Calculated properties

AlGa3N3P (space group No. 156) | LDA | formation energy: -0.6 eV atom⁻¹
double perovskite InAgCs2Br6 (space group No. 225) | HSE06+D3(BJ) | theoretical energy band gap: 1.3 eV [experiment: optical gap = 2.36 eV (powder, diffuse reflectance)]
Ti2NbHfO8 (space group No. 89) | PBEsol (remark: doubtful: the cells may differ in a second way, such as a distortion that only some of them made, so their differences needn't come from the stated change) | calculated density: 6.793 g/cm^3 | mean NN distance: 1.924 Å | shortest Nb–X distance (X in the first shell): 2.138 Å | maximum first-shell bond length around niobium: 2.138 Å
In2GeSiO7 (space group No. 8) | GW (G0W0 from PBE) | theoretical energy band gap: 4.4 eV
CuCoTi2 (space group No. 123), sheared by +6.75% between the [100] and [001] axes | PET-OMat-S (machine-learned potential) | energy difference ΔE with respect to the unstrained lattice: 8.406 meV atom⁻¹ | shear component of the stress tensor: 3.150 GPa
Al4Ga3InN8 (space group No. 8), under uniaxial strain of +0.5% in the [001] direction | PBEsol | m_e*: 0.23 m_0
SnWSe4 (space group No. 187) | PBE+D3(BJ) | formation energy: -0.2 eV atom⁻¹
CaSeO4 (space group Cmcm) | MACE-MPA-0 (machine-learned potential) | VRH shear modulus G: 26.44 GPa | polycrystalline Young's modulus (Hill): 68.74 GPa | ν_VRH: 0.300 | longitudinal sound velocity v_l (polycrystalline): 5.189 km/s | transverse wave speed c_T in a polycrystalline solid: 2.773 km/s | Debye temperature derived from elastic moduli: 376.1 K
GaLiF4 (space group No. 166) | SevenNet-0 (machine-learned potential) | cell volume per atom: 10 Å³/atom
marcasite-type RuSb2 (space group No. 58) | PBEsol | theoretical energy band gap: 0.0 eV [experiment: band gap = 0.29 eV (marcasite, single crystal, electrical resistivity)]
GeSi5N8 (space group No. 6), -1.2% isotropic strain within the (010) plane | GFN1-xTB (tight binding) | m_e*: 0.85 m_0
NbZr2RuN4 (space group No. 65) | PBEsol | near-Fermi-level density of states (DOS, window half-width ≈ 0.2 eV): 0.716 states/eV per atom